According to PBE+D3(BJ), the (001) B1 RbF surface (d_slab = 17.2 Å) has a theoretical band gap of 4.88 eV. When bulk RbF (NaCl structure, Fm-3m) is measured, the band gap is 10.3 eV.
At the r2SCAN level, ZnInAlO4 [Imma] shows a theoretical band gap of 2.77 eV.
According to HSE06, an isolated sheet of GeCrTe3 (remark: doubtful: the step to a band edge, which was taken from another method's bands, may not hold here) has a theoretical band gap of 0.84 eV.
According to PBE0, GaAlInScO6 [R3, No. 146] has a theoretical band gap of 5.69 eV.
At the r2SCAN level, a thin film exposing the (100) face of PaSb2 (with a thickness of about 9 Å) shows a theoretical band gap of 0.18 eV.
According to HSE06, MnLi2Na4Cl8 [I4/mmm, No. 139] has a theoretical band gap of 5.34 eV.
At the HSE06 level, TaNbO5 [Pmc21] shows a theoretical band gap of 4.10 eV.
According to r2SCAN+D4, Sb4S3Te3 [Cm, No. 8] has a theoretical band gap of 0.37 eV.
At the HSE06@PBE level, a sheet of SnF4 [I4/mmm] (3 layers) shows a theoretical band gap of 5.79 eV.
At the r2SCAN level, a sheet of Fe2SSe [P4mm] (3 layers) (remark: doubtful) shows a theoretical band gap of 0.00 eV.
At the PBE level, the (010) Cd2Mg3O5 surface [Immm, No. 71] (d_slab = 4.4 Å) shows a theoretical band gap of 1.68 eV.
At the LDA level, Al9NbTaTi [Cm, No. 8] shows a theoretical band gap of 0.00 eV.
According to HSE06@PBE, the (001) B1 ZnO surface (d_slab = 10.8 Å) has a theoretical band gap of 2.36 eV. Experiment gives bulk ZnO (hexagonal) a band gap of 3.2 eV (300 K, direct).
At the HSE06@PBE level, ZrO2 [Pca2_1, No. 29] shows a theoretical band gap of 5.83 eV. Measurements on ZrO2 (P21/c) find a band gap of 5.5 eV.
At the LAK level, the (001) surface of NbSeBr [F-43m] (10.3 Å film) shows a theoretical band gap of 0.56 eV.
At the HSE06@PBE level, SnZn2GeN4 [Pc, No. 7] shows a theoretical band gap of 2.17 eV.
At the PBEsol level, a thin film exposing the (010) face of TiSi2 (≈10 Å thick, Si → Ge substitution at the outermost Si sites) shows a theoretical band gap of 0.00 eV.
According to PBE, Zr2SiGeO8 [I-4, No. 82] has a theoretical band gap of 3.88 eV.
At the HSE06@PBE level, the (001) rock salt AgCl surface [Fm-3m, No. 225] (d_slab = 16.3 Å) shows a theoretical band gap of 2.47 eV. As measured, bulk AgCl (Fm-3m) has a band gap of 3.29 eV (indirect).
According to HSE06@PBE, an isolated sheet of Bi2Te3 [R-3m, No. 166] (2 monolayers) has a theoretical band gap of 0.83 eV. In the lab, Bi2Te3 (rhombohedral tetradymite, R-3m) shows a band gap of 0.14 eV (film, 10 layers, 300 K, ARPES).
At the LDA level, an isolated sheet of Ga2SeS [P3m1, No. 156] (3 monolayers) shows a theoretical band gap of 1.33 eV.
According to PBE0@PBE, the (010) Zn4S3Se surface [Cm, No. 8] (d_slab = 7.7 Å) has a theoretical band gap of 4.44 eV.
At the r2SCAN+D3(BJ) level, Li3Cl2Br [I4/mmm, No. 139] shows a theoretical band gap of 6.67 eV.
According to r2SCAN, Al4Sb3N [P-43m] has a theoretical band gap of 0.00 eV.